Calculated properties

CsCl-type caesium bromide (space group Pm3̄m) | vdW-DF2 | orientation-averaged shear modulus G 8.46 GPa | isotropic Young's modulus 21.5 GPa | isotropic Poisson ratio ν 0.268 | second-order elastic constant C11 29.5 GPa | second-order elastic constant C12 8.4 GPa | second-order elastic constant C13 8.4 GPa [experiment: shear modulus = 8.9 GPa (CsCl type, single crystal, 286 K, Hill average of single-crystal constants, ultrasonic pulse), Young's modulus = 22 GPa, Poisson's ratio = 0.26 (cubic, 293 K, polycrystalline average calculated from single-crystal elastic data), C11 = 30 GPa (300 K), C12 = 8.07 GPa (CsCl type, single crystal, 298 K, adiabatic)]
Mg₁₀Si₃O₁₄(OH)₄ (space group Pnn2) | r2SCAN0 | orientation-averaged shear modulus G 105 GPa | isotropic Young's modulus 260 GPa | isotropic Poisson ratio ν 0.231 | second-order elastic constant C11 298 GPa | second-order elastic constant C12 73.6 GPa | second-order elastic constant C13 101 GPa [experiment: Mg10Si3O14(OH)4 (superhydrous B, Pnnm): shear modulus = 96.99 GPa (Hill average of single-crystal elastic constants), Poisson's ratio = 0.24 (Hill average of single-crystal elastic constants)]
hcp elemental terbium (space group P6₃/mmc) | BLYP | orientation-averaged shear modulus G 20.9 GPa | isotropic Young's modulus 53.0 GPa | isotropic Poisson ratio ν 0.267 | second-order elastic constant C11 64.3 GPa | second-order elastic constant C12 20.3 GPa | second-order elastic constant C13 24.7 GPa [experiment: shear modulus = 22.8 GPa (low reliability), Young's modulus = 57.1 GPa (alpha, hcp, 300 K), Poisson's ratio = 0.261 (derived from other measured elastic data), C11 = 68.55 GPa (295 K, measured values compiled by Hearmon), C12 = 24.98 GPa (α, close-packed hexagonal, single crystal, 300 K), C13 = 22.99 GPa (single crystal, 295 K, ultrasonic pulse superposition)]
niobium tin carbide MAX phase | r2SCAN+D4 | orientation-averaged shear modulus G 85.8 GPa | isotropic Young's modulus 221 GPa | isotropic Poisson ratio ν 0.289 | second-order elastic constant C11 267 GPa | second-order elastic constant C12 106 GPa | second-order elastic constant C13 139 GPa [experiment: Young's modulus = 216 GPa (211 MAX phase)]